Computed values

DFT-PBE predicts that gamma-zirconium monohydride(101) (space group P4₂/mmc) (10.9 Å thick film) has a WF of 3.9 eV.
SevenNet-0 (machine-learned potential) predicts that Ru₂RhCoAl₄ (space group P4/mmm) has a Voigt–Reuss–Hill shear modulus of 56.60 GPa, a Young's modulus E in the Hill approximation of 152.8 GPa, a stiffness matrix element C11 of 234.2 GPa, a stiffness matrix element C12 of 135.8 GPa, a stiffness matrix element C13 of 139.8 GPa and a stiffness matrix element C33 of 224.8 GPa.
DFT (LDA) gives GaAl₂As₃(112̄0) (space group P3m1) (8.0 Å thick film) (remark: doubtful: it includes the strain energy of another functional's geometry) a surface energy σ of 0.9 J/m².
GFN1-xTB (tight binding) predicts that zinc-blende SiGe (space group F-43m) has a bulk modulus of 76 GPa.
r²SCANh gives a neutral Mo-on-W antisite defect in ordered W₀.₅Mo₀.₅Se₂ (space group C2/m) (calculated in a cell of 24 atoms) a calculated largest gap near EF of 1.526 eV and a calculated energy separation between the highest filled and lowest empty states of 1.526 eV. As measured, W0.5Mo0.5Se2 (monolayer, P63/mmc) has an optical gap of 1.65 eV (monolayer, 12 K, photoluminescence).
DFT-PBEsol gives LiBaGaP₂(100) (space group I4̄m2) (4.0 Å thick film) a surface energy σ of 0.6 J/m².
PET-OMat-S+D3(BJ) (machine-learned potential) gives a freestanding sheet of WMoS₂Te₂ (space group Cm) (1 ML) an energy of cleavage of 0.5 J/m².
DFT-r2SCAN gives a neutral Cs vacancy in CsH2PO4 (space group P21/m) (32-atom cell) (remark: doubtful: the cell's symmetry or starting geometry may have kept it from a lower structure) a largest atomic spin magnetic moment of 0.135 μB.
DFT-PBEsol gives Ni₅CuAl₆(010) (space group Cmmm) (12.2 Å thick film) a density of electronic states g(E) within roughly 0.2 eV on either side of the Fermi level of 0.436 states/eV per atom.
DFT-PBE gives Ti replacing Sb in NaLiSbNbO₆ (space group R3) (site fraction 1/4) (remark: doubtful) a substitution energy E_sub of -3.3 eV.
r²SCAN+D3(BJ) predicts that a sheet of Sn2GeS2Se4 (space group Cm) (2 layers) has an average electron effective mass of 0.34 m_e.
PET-OMat-S (machine-learned potential) gives Ru2HgSi (space group P4/mmm) (remark: without LO-TO splitting) an ω_max(Γ) of 315 1/cm.